Simulation summary

We ran MS1 on Pt2Te2SeS (space group Pm, monoclinic) and found that its ΔH_f is -0.37 eV atom⁻¹.
When Mg3Cd2ZnSe6 (space group P-4m2, tetragonal) is calculated with DFT (PBEsol), the lowest zone-center optical phonon frequency (negative if imaginary) is 33.00 1/cm, the ε_∞ (isotropic average) is 5.974, the average κ_L at 300 K is 5.257 W/(m K), the κ_L (⊥ c, 300 K) is 6.123 W/(m K), the lattice contribution to the c-axis thermal conductivity at 300 K is 3.523 W/(m K) and the lattice thermal conductivity (κ_xx + κ_yy + κ_zz)/3 at 300 K with one isotope per element is 5.420 W/(m K).
When Cs4Na4PoTe3 (space group I4mm, tetragonal) is calculated with DFT (PBEsol), the m_h* (harmonic average over directions) is 0.820 mₑ, the G_Hill is 7.56 GPa, the Hill Young's modulus E_H is 19.57 GPa, the highest Γ-point phonon frequency of the simulation cell is 176.9 1/cm, the mixing energy relative to CsNaPo and CsNaTe in the P4/nmm structure is 1.151 meV/atom and the isotropic Poisson ratio (VRH) is 0.294.
When MgCdHgS3 (space group Cm, monoclinic) is calculated with DFT (LDA), the m_e* is 0.12 mₑ.
When Sr2MgTeO6 (space group C2/m, monoclinic) is calculated with hybrid DFT (HSE06), the calculated minimum direct band gap is 4.516 eV.
We ran DFT (PBEsol) on Y3PdHg2 (space group P-3m1, trigonal) (remark: without LO-TO splitting) and found that its highest phonon wavenumber at q = 0 (without LO–TO splitting) is 154 1/cm.
We ran r2SCAN+rVV10 on ScMnNi4 (space group F-43m, cubic) and found that its cell volume per atom is 12.6 A^3/atom.
When HfSiC2 (space group P63mc) (at 5 GPa) is calculated with DFT (PBEsol), the lowest zone-center optical phonon frequency (negative if imaginary) is 39.57 1/cm.
We ran DFT (PBEsol) on CdGa4Sb4Se (space group R3m) and found that its lowest zone-center optical phonon frequency (negative if imaginary) is 28.81 1/cm.
When aluminum monoselenide (space group P63/mmc, hexagonal) is calculated with HSE06+D3(BJ), the D(E) averaged from about 0.2 eV below to about 0.2 eV above E_F is 0.413 states/eV per atom, the Fermi-surface average of v_F is 6.968 10⁵ m/s and the energy relative to the R3m phase is 467.3 meV/atom.
When Mn5Al3 (space group Im-3m, cubic) is calculated with DFT (PBEsol), the cell volume per atom is 11.9 A^3/atom.
We ran DFT (r2SCAN) on famatinite-type In0.75Ga0.25As and found that its calculated minimum direct band gap is 0.221 eV. When In0.75Ga0.25As (alloy, F-43m) is measured, the band gap is 0.57 eV (12 K, band-to-band photoluminescence peak).
We ran DFT (r2SCAN) on Al2GeSe (space group I-42d, tetragonal) and found that its static k value is 12.2.
When Ge4SSeTe2 (space group R3m, rhombohedral) is calculated with rev-vdW-DF2, the Debye characteristic temperature from elastic data is 227.8 K.
We ran PBEsol+DMFT on cobalt digermanide (space group Pnnm, orthorhombic) and found that its largest screened d-shell local moment in the paramagnetic phase is 0.183 μ_B, its largest instantaneous d-shell moment m_inst is 1.368 μ_B and its ratio of the quasiparticle effective mass to the band mass is 1.276.
We ran DFT (LDA) on Al4AsTe3 (space group I4/mmm) (remark: without LO-TO splitting) and found that its highest phonon wavenumber at q = 0 (without LO–TO splitting) is 233 1/cm.
When Bi2ScAlO6 (space group R3, rhombohedral) is calculated with DFT (r2SCAN), the cell volume per atom is 12.4 A^3/atom.
We ran DFT (PBEsol) on PdAuIn2 (space group P-3m1, trigonal) and found that its C13 is 78.94 GPa, its C33 is 193.2 GPa, its C44 is 38.60 GPa, its Drude ħω_p (rms average over x, y and z) is 7.492 eV, its basal-plane Drude plasma energy ħω_p is 8.293 eV and its c-axis Drude plasma frequency is 5.550 eV.
We ran GAM on W4Se5Te3 (space group P3m1) and found that its calculated VBM–CBM gap is 0.52 eV.
When HfSi3C4 (space group P-4m2, tetragonal) (constrained to the TiSi3C4 lattice) is calculated with DFT (r2SCAN) (remark: doubtful), the ε_∞ (isotropic average) is 8.559 and the zero-frequency electronic refractive index (directional average) is 2.925.
We ran PET-OMAD-S (machine-learned potential) on ordered Ge0.2Si0.8 (space group C2/m, monoclinic) and found that its cell volume per atom is 20.5 A^3/atom.
When InB3Sb2As2 (space group Amm2, orthorhombic) is calculated with TM, the calculated VBM–CBM gap is 0.00 eV.
We ran DFT (r2SCAN) on Zr2CuAl (space group I4/mmm) and found that its D(E) averaged from about 0.2 eV below to about 0.2 eV above E_F is 0.639 states/eV per atom, its Fermi-surface average of v_F is 3.615 10⁵ m/s, its Drude ħω_p (rms average over x, y and z) is 3.663 eV, its basal-plane Drude plasma energy ħω_p is 3.619 eV, its c-axis Drude plasma frequency is 3.750 eV and its direction-averaged ρλ is 16.23 10⁻¹⁶ Ω m².
When ZnRhF6 (space group R-3, rhombohedral) is calculated with DFT (PBEsol), the D(E) averaged from about 0.2 eV below to about 0.2 eV above E_F is 0.825 states/eV per atom, the spin polarisation in the vicinity of the Fermi level is -95.30 % and the largest local magnetic moment (spin contribution) is 0.571 μ_B.
We ran DFT (PBEsol) on ordered Cd0.125Zn0.875Te (space group P3m1, trigonal) and found that its C13 is 27.41 GPa, its C33 is 96.86 GPa, its C44 is 17.85 GPa, its isotropic Poisson ratio (VRH) is 0.304, its polycrystalline longitudinal sound velocity is 3.667 km s⁻¹ and its aggregate shear-wave velocity V_S is 1.946 km s⁻¹.
When HfZrSnS6 (space group Cm) (+2% biaxial strain in the (001) plane, other dimensions held) is calculated with vdW-DF3-opt1, the E_strain is 8.336 meV/atom and the avg. in-plane stress (+ = tension) is 2.890 GPa.
We ran DFT (PBEsol) on Cs3RbAu2P2 (space group Pm, monoclinic) (-3% (001) biaxial strain) and found that its cell volume per atom is 31.9 A^3/atom.
We ran DFT (r2SCAN) on L12 TiNi3 and found that its D(E) averaged from about 0.2 eV below to about 0.2 eV above E_F is 0.362 states/eV per atom and its Fermi-surface average of v_F is 2.237 10⁵ m/s.
When WNbMo6 (space group Amm2, orthorhombic) is calculated with PET-OMAD-S (machine-learned potential), the lowest zone-center optical phonon frequency (negative if imaginary) is 143.5 1/cm.
We ran GFN1-xTB (tight binding) on Al4P3As (space group R3m) (at 2 GPa) and found that its cell volume per atom is 20.9 A^3/atom.
When RuPd2NiGe2 (space group P-4m2, tetragonal) is calculated with r2SCAN+rVV10, the cell volume per atom is 14.2 A^3/atom.
We ran hybrid DFT (HSE06) on BaBi2Al2O7 (space group R32) and found that its cell length a is 5.524 Å, its c-axis lattice parameter is 24.28 Å, its ρ_calc is 5.600 g cm⁻³, its average nearest-neighbor distance is 1.890 Å, its minimum distance from Bi to its nearest neighbors is 2.057 Å and its maximum first-shell Bi–neighbour separation r_max is 2.057 Å.